Computed values

* RuCoIrPtSi8 (Pmm2), -2.4% biaxial strain in the (001) plane: DFT-PBEsol electronic density of states near the Fermi level (within about 0.4 eV) 0.357 states/eV per atom
* theta-tantalum mononitride, +1.2% biaxial strain in the (0001) plane: DFT-PBEsol mean atomic volume 10.8 A^3/atom; vs experiment: unstrained TaN (P-6m2): volume = 10.78 Å³/atom (diffraction)
* Al3PAs2 (I-4m2), +0.75% uniaxial strain along [100]: PET-MAD-S 1.6+D3(BJ) (machine-learned potential) E_strain 0.386 meV per atom, uniaxial stress (+ tensile, − compressive) 0.791 GPa
* HfNb2C3 (C2/m), C2/m order with 39% unlike pairs: PET-OMAD-S (machine-learned potential) formation energy from the elements -0.78 eV atom⁻¹
* SrZrNi2Sb2 (R3m): BLYP mean atomic volume 23.6 A^3/atom
* TiNi2Zn (Pmmm): PET-OMat-S (machine-learned potential) mean atomic volume 12.8 A^3/atom
* calcium orthostannate (Pbam), -0.5% uniaxial strain along [001]: HSE06@PBE theoretical minimum direct band gap 4.355 eV; vs experiment: unstrained Ca2SnO4 (Pbam): band gap = 5.05 eV
* vacancy-ordered double perovskite cesium hexachlorostannate(IV), -1% biaxial strain in the (001) plane: HSE06@PBE theoretical minimum direct band gap 3.926 eV; vs experiment: unstrained Cs2SnCl6 (Fm-3m): optical gap = 4.53 eV (powder, diffuse reflectance)
* TaNb2WO8 (P-1), -3% uniaxial strain along [010]: DFT-r2SCAN electronic density of states near the Fermi level (within about 0.4 eV) 0.387 states/eV per atom, E_strain 11.32 meV per atom, uniaxial stress (+ tensile, − compressive) -11.14 GPa
* GeSnO3 (Amm2): DFT-PBE mean atomic volume 13.9 A^3/atom
* ordered Al0.75In0.25N (Amm2), Ima2 order: DFT-r2SCAN formation energy from the elements -1.19 eV atom⁻¹
* 3R-WS2 (R3m), -2.25% biaxial strain in the (0001) plane, other dimensions held: r2SCAN+D3(BJ) reciprocal of the direction-averaged inverse hole effective mass 0.710 mₑ, E_strain 18.92 meV per atom, average of the two in-plane principal stresses (tension taken as positive) -7.859 GPa; vs experiment: WS2 (single layer, P63/mmc): hole mass = 0.4 m_e (monolayer, film, 110 K, ARPES)